Formula & Space group & System & Functional & Remark & Result & lab value \\
\hline
ordered Ba0.75Ca0.25S & P4/mmm, tetragonal & - & LDA (VWN) & - & calculated smallest direct gap 1.946 eV & - \\
hcp Li & P63/mmc & - & BLYP & - & volume 19.9 Å³/atom & volume 21.34 Å³/atom (78 K, diffraction) \\
CrAs2 & C2/m & +4.5% uniaxial strain along [001] & r2SCAN & - & calculated band gap 0.00 eV & - \\
CaAg3Ga2 & Cmmm & - & optB88-vdW & - & calculated band gap 0.00 eV & - \\
CsCoSe2 & C2/m, monoclinic & - & HSE06 & - & calculated band gap 1.61 eV & - \\
InGa6P7 & R3m & - & PBEsol & - & volume 20.8 Å³/atom & - \\
ordered Ba0.25Ca0.75Si2 & R32, rhombohedral & - & MACE-MPA-0 (machine-learned potential) & - & volume 22.5 Å³/atom & - \\
SrCaCl2Br2 & P-1, triclinic & - & BLYP & doubtful: it includes the strain energy of another functional's geometry & energy of mixing from SrClBr and CaClBr in the P21/m structure 4.092 meV/atom & - \\
Nb11Cu & Immm, orthorhombic & - & PBEsol & without LO-TO splitting & highest zone-center phonon 234 cm-1 & - \\
TaVAl2 & P4/mmm & - & r2SCAN & - & formation energy -0.25 eV/atom & - \\
HZnOF & Pnma, orthorhombic & - & HSE06 & - & calculated band gap 4.76 eV & HZnOF (Pna21): optical gap 3.6 eV (298 K, direct transition assumed, UV-Vis Tauc plot) \\
Cd3SeC3 & P-6m2, hexagonal & - & vdW-DF3-opt2 & - & volume 16.7 Å³/atom & - \\
Cs3RbAu2P2 & Pm & - & HSE06 & without LO-TO splitting & highest zone-center phonon 292 cm-1 & - \\
AgC2N3 & Pnma, orthorhombic & -1% axial strain in the [001] direction & PBEsol & - & lowest optical phonon at the zone centre (negative if imaginary) -34.16 cm⁻¹; mean electronic relative permittivity 3.681; long-wavelength refractive index (mean over directions) 1.919 & - \\
SrCaPt2Cd & Imm2 & - & HSE06 & without LO-TO splitting & highest zone-center phonon 178 cm-1 & - \\
Mg6SO3Se2 & P1, triclinic & under biaxial strain of +3% in the (100) plane & PBEsol & - & calculated band gap 1.38 eV & - \\
FePbF6 & Fm-3m & - & PBEsol+SOC & - & magnetic moment 0.51 μB/atom & - \\
chalcopyrite ZnGeAs2 & - & - & PBEsol & - & formation energy -0.13 eV/atom & formation enthalpy -73.2 kJ/mol \\
Ca2NF & R-3m, rhombohedral & - & DD-r²SCANH & - & calculated smallest direct gap 3.801 eV & - \\
In4Co4BiSb3 & P-43m, cubic & +1% axial strain in the [110] direction & r2SCAN & - & lowest optical phonon at the zone centre (negative if imaginary) 59.29 cm⁻¹ & - \\
Ga4P2AsSb & I-42m, tetragonal & - & GFN1-xTB (tight binding) & - & elastic constant C44 39.67 GPa; Poisson's ratio (Hill average) 0.285; Vickers hardness (empirical estimate) 4.757 GPa; longitudinal speed of sound in a polycrystal 4.775 km/s; transverse speed of sound in a polycrystal 2.618 km/s; elastic Debye temperature 300.1 K & - \\
Hf3V2In & Cmmm, orthorhombic & - & r2SCAN & - & volume 19.7 Å³/atom & - \\
TaPdAl & I4mm & - & SOGGA & - & calculated band gap 0.00 eV & - \\
Mg2Y2AgAu3 & I4mm, tetragonal & - & r2SCAN & - & volume 20.5 Å³/atom & - \\